TiNiCuAl (space group P$\bar{6}$m2, no. 187) / SevenNet-l3i5 (machine-learned potential) / mean atomic volume 13.8 Å³ per atom
Tl$_{2}$CdGeS$_{4}$ (space group I$\bar{4}$2m, no. 121) / PET-MAD-S 1.6 (machine-learned potential) / mean atomic volume 25.2 Å³ per atom
Sr$_{3}$CaS$_{4}$ (space group Cmmm, no. 65) / r2SCAN+D3(BJ)-ATM / computed band-gap energy 2.84 eV
Y$_{2}$La$_{4}$Pd$_{3}$Pt$_{3}$ (space group I4/mmm, no. 139), on the lattice of Ca2La4Pd3Pt3 / HSE06 / computed band-gap energy 0.00 eV
WMoRhPt (space group Pmmm, no. 47) / MACE-MPA-0 (machine-learned potential) / E$_{f}$ -0.23 eV/atom
quaternary Heusler MnCoNiSn (space group F-43m) / HSE06 / magnetization M 1.51 Bohr magnetons per atom [experimental value: saturation moment per atom 1.2 μB (5 K, magnetisation isotherm to 50 kOe)]
Sc$_{2}$TiTe$_{4}$ (space group Cmmm, no. 65) / PET-OMat-S (machine-learned potential) / Hill shear modulus 27.70 GPa / isotropic Young's modulus in the Voigt–Reuss–Hill (VRH) scheme 68.92 GPa / polycrystalline Poisson's ratio ν (Hill average) 0.244 / polycrystalline longitudinal sound velocity 3.852 km/s / S-wave velocity of the polycrystalline material 2.241 km/s / Debye temperature Θ$_{D}$ from the average sound velocity 244.1 K
PbCaF4 (space group P4/mmm) / PET-MAD-S 1.6+D3(BJ) (machine-learned potential) / lowest zone-center optical phonon frequency (negative if imaginary) 101.2 1/cm / mean κ$_{lat}$ (T = 300 K) 2.700 W m⁻¹ K⁻¹ / phonon thermal conductivity κ$_{ph}$ in the plane normal to c at 300 K 2.956 W m⁻¹ K⁻¹ / κ$_{L}$ along the c axis at 300 K 2.188 W m⁻¹ K⁻¹ / isotopically pure lattice thermal conductivity κ$_{pure}$ at 300 K, averaged over x, y and z 2.703 W m⁻¹ K⁻¹
CuZnSb (space group Cmcm, no. 63) / HSE06 (remark: doubtful) / density of states within about 0.2 eV of the Fermi energy 0.277 states/eV per atom
PbSi$_{3}$Ge$_{4}$ (space group R3m, no. 160), -1.5% biaxial strain in the (0001) plane / HSE06 / density of states within about 0.2 eV of the Fermi energy 0.104 states/eV per atom / E$_{strain}$ 5.030 meV/atom / average in-plane stress (tensile positive) -2.377 GPa
Ni$_{2}$Ge (space group P6$_{3}$/mmc, no. 194), +2% biaxial strain in the (0001) plane / HSE06 / lowest zone-center optical phonon frequency (negative if imaginary) 91.63 1/cm
Mg$_{4}$Cu$_{2}$In (space group R$\bar{3}$m, no. 166) / r²SCAN / E$_{f}$ -0.02 eV/atom